Simulation summary

Calculations on NbSe₂Br₂ (space group P1̄, No. 2) with SevenNet-l3i5+D3(BJ) (machine-learned potential) yield a cell volume per atom of 26 Å³ per atom. As measured, it has a volume of 26.08 Å³/atom (293 K, diffraction).